First-principles data

Crystal & Space group & System & Method & Computed E_g [eV] & experimental value \\
\hline
trigonal MoNbHf₂N₄ & #156 & - & r²SCAN & 0.00 & - \\
alpha-sodium hydroxide & - & +4.5% biaxial strain in the (001) plane & GW (G0W0@PBE) & 5.55 & - \\
rhombohedral ordered BaS₀.₅Te₀.₅ & #166 & - & GW (G0W0@PBE) & 2.73 & - \\
cubic AlNaCs₂Cl₆ & #225 & - & LDA & 4.09 & - \\
monoclinic CrHf₂N₃ & #12 & C2/m order & r²SCAN & 0.00 & - \\
tetragonal SnNbPb₂O₆ & #87 & - & TPSS & 0.00 & - \\
orthorhombic ordered Hf₀.₅Zr₀.₅O₂ & #65 & +1% uniaxial strain along [001] & LAK & 4.14 & - \\
HfZrGe2O8 & P2 & - & HSE06@PBE & 5.50 & - \\
tetragonal In₂K₂IClBr₂ & #99 & - & PBE0 & 3.67 & - \\
Ba2ScTaO6 & Amm2 & +1% uniaxial strain along [010] & PBEsol & 1.63 & unstrained Ba2ScTaO6 (Fm-3m): band gap = 4.66 eV (powder, diffuse reflectance) \\
rhombohedral CoPdOS & #160 & +1% biaxial strain in the (11-20) plane & LAK & 0.00 & - \\
4H-SiC & P63mc & - & HSEsol & 3.11 & band gap = 3.25 eV (4H, indirect) \\
CdB2I8 & P-3m1 & on the lattice of ZnB2I8 & HSE06@PBE & 1.23 & - \\
trigonal Al₃P₂As & #156 & +0.75% biaxial strain in the (10-10) plane & GW (G0W0@LDA) & 1.76 & - \\
spinel V₂CuS₄ & - & at 6 GPa & vdW-DF-cx & 0.00 & V2CuS4 (spinel, Fd-3m) at ambient pressure: band gap = 0 eV (a metal, no gap) \\
Pd4Au3Ag2Cd3 & P-3m1 & on the lattice of Pd4Au3Ag2In3 & r²SCAN & 0.00 & - \\
MgSiN2 & P3m1 & on the lattice of MgGeN2 & HSE03 & 2.10 & unstrained MgSiN2 (Pna21): band gap = 5.6 eV (X-ray emission and absorption) \\
orthorhombic ordered PtGe₀.₅Si₀.₅ & #51 & -1% biaxial strain in the (001) plane & PBEsol & 0.00 & - \\
Cd2SnSiO6 & R3 & on the lattice of Mg2SnSiO6 & HSE06 & 4.32 & - \\
ZrSe₂ (zirconium diselenide) & - & two-dimensional structure, +2.4% uniaxial strain along a shortest lattice vector & PBE0@PBE & 1.92 & - \\
orthorhombic NbTi₃Si₂Ge₂ & #47 & at 8 GPa & PBEsol & 0.00 & - \\
Sb2S3 & - & sheet, +0.8% biaxial strain in its plane & revPBE+D3(BJ) & 1.28 & - \\
rhombohedral Al₂Ga₃As₄Sb & #160 & +1.6% biaxial strain in the (0001) plane & HSE06 & 0.56 & - \\
orthorhombic ordered Hf₀.₅Ti₀.₅O₂ & #26 & -1.5% biaxial strain in the (100) plane & HSE06 & 4.35 & Hf0.5Ti0.5O2 (orthorhombic, Pbcn): optical gap = 3.42 eV (film, annealed, indirect allowed transition, XPS Hf:Ti 0.38:0.62, optical absorption) \\
rhombohedral InNi₂Ti₂P & #160 & - & HSEsol & 0.35 & - \\
SnSe (tin monoselenide) & - & two-dimensional structure, on the lattice of PbSe & HSE06 & 1.39 & - \\
monoclinic GaIn₂AlN₄ & #8 & - & GW (G0W0@PBE) & 1.35 & - \\
orthorhombic ScTaO₄ (scandium tantalate) & #36 & - & r²SCAN & 3.93 & - \\
InGaZnO4 & R3m & -1% biaxial strain in the (0001) plane & MS2 & 1.28 & unstrained InGaZnO4 (R-3m): band gap = 3.27 eV (powder, optical gap) \\
tetragonal ordered Ge₀.₅Si₀.₅O₂ & #82 & - & HSE06@PBE & 6.52 & - \\
SnBiGaTe4 & R3m & - & PBEsol & 0.00 & - \\
beta-TaNO & #14 & - & HSE06@PBE & 3.30 & band gap = 2.37 eV (powder, optical) \\